First-principles data

Calculations on the (100) surface of YAg in Pm-3m with DFT (PBE) yield a surface energy γ of 1.17 J m⁻².
With DFT (PBE), we obtain for the (110) surface of Zr2Rh in I4/mcm a surface energy γ of 1.74 J m⁻².
With DFT (r2SCAN), we obtain for Nd2NiPd in Pnma a formation energy of -0.54 eV atom⁻¹.
Calculations on GaIn3P4 on GaAs at +0% strain, cation first with our DFT code (r2SCAN) (remark: positive if it keeps its carrier in the second material) yield a valence-band lineup of 0.245 eV and a conduction band discontinuity of 0.180 eV.
Calculations on a surface with HO–Si(O)–NH–Si–H dimers with DFT (PBE) yield a strain and steric energy of 0.49 eV per dimer.
With our DFT code (PBE), we obtain for the 1.4 nm HfO2 film on 0.5 nm SiO2 with a top electrode of TaC, 3 N in the oxygen atomic layer and 3 Ru in the contact layer a threshold voltage Vth of 0.293 V, a log₁₀(J_gate) of -0.803 A/cm², an effective work function of the gate electrode (Φm,eff) of 4.48 eV and an interfacial separation energy of 5.46 J m⁻².
With DFT (PBE), we obtain for Y3Ni2In in Amm2 a density of 6.06 g cm⁻³, an energy relative to the most stable decomposition products of 27 meV/atom, a cohesive energy per atom of 4.52 eV atom⁻¹ and an electronic density of states at the Fermi level N(EF) of 0.63 per eV per atom.
With DFT (r2SCAN), we obtain for PdBi in P6_3/mmc, no. 194 a net magnetic moment μ of 0.00 μ_B/atom.
Calculations on Ni2SnTe2 in P63/mmc with DFT (r2SCAN) yield a net magnetic moment μ of 0.00 μ_B/atom.
With DFT (r2SCAN), we obtain for the (100) face of Ba2CuNiN2 in P2_1/m, no. 11 (no spin) a surface energy γ of 0.48 J m⁻².
Calculations on BaNiSn2 in Cmcm, no. 63 with DFT (r2SCAN) yield a net magnetic moment μ of 0.00 μ_B/atom.
Calculations on the (010) face of Ce2H(NH2)N2 in Pm, no. 6 with r2SCAN+rVV10 yield a surface energy γ of 1.05 J m⁻².
With DFT (r2SCAN), we obtain for LiAlGeO4 in Imma a modulus of rigidity (G) of 108 GPa and an elastic modulus (E) of 270 GPa.
Calculations on the Σ5(100) twist boundary in nickel with segregated niobium with DFT (PBE) yield an excess energy per unit grain boundary area of 0.775 J m⁻², a grain-boundary segregation energy E_seg of -0.589 eV per solute, a strengthening/embrittling energy (positive if embrittling) of -0.302 eV per solute and a segregation energy for the most loosely bound solute of -0.589 eV.
Calculations on CsPt2Au in R-3m, no. 166 with DFT (r2SCAN) yield a density of 10.28 g cm⁻³, an energy relative to the most stable decomposition products of 16 meV/atom, a cohesive energy per atom of 4.09 eV atom⁻¹ and an electronic density of states at the Fermi level N(EF) of 0.41 per eV per atom.
With VASP (PBEsol with hybrid band edges), we obtain for 4H-SiC, doped with 10^17.4 cm⁻³ Ga, grown at 1600 °C with anion share 1 (remark: in holes, at the solubility limit) a doping limit in cm⁻³ (log10) of 15.26.
Calculations on the (100) face of BaCI in P2_1/c, no. 14 with rev-vdW-DF2 yield an E_vac − E_VBM of 6.92 eV.
Calculations on Bi3CoWO9 in P2_1, no. 4 with r2SCAN+U yield an atomic volume of 13.3 Å³/atom.
Calculations on cubic perovskite RbHgF3 with DFT (r2SCAN) yield a net magnetic moment μ of 0.00 μ_B/atom.
Calculations on LiOH (lithium hydroxide) in P4/nmm, no. 129 with r2SCAN+rVV10 yield a density of 1.55 g cm⁻³. As measured, it has a density of 1.46 g/cm³ (tetragonal, 298 K).
With r2SCAN+rVV10, we obtain for BaSeS in P4/mmm, no. 123 a net magnetic moment μ of 0.00 μ_B/atom.
Calculations on the (102) surface of Zn2GeSe4 in I-42m with r2SCAN+rVV10 yield a VBM depth below vacuum (semi-local functional) of 6.26 eV and a depth of the conduction band minimum below the vacuum level in semilocal DFT of 4.27 eV.
Calculations on Rb4Au7Sn2 in R-3m, no. 166 with DFT (PBE) yield an atomic volume of 31.7 Å³/atom. When Rb4Au7Sn2 (R-3m) is measured, the volume is 29.88 Å³/atom (diffraction).
Calculations on α-tin(II) sulfide in Pnma, no. 62 with r2SCAN+rVV10 yield a density of 5.10 g cm⁻³, an energy relative to the most stable decomposition products of -87 meV/atom and a cohesive energy per atom of 3.79 eV atom⁻¹. When it is measured, the density is 5.08 g/cm³ (orthorhombic) and the cohesive energy is 682 kJ/mol, or 3.53 eV per atom (heats of formation).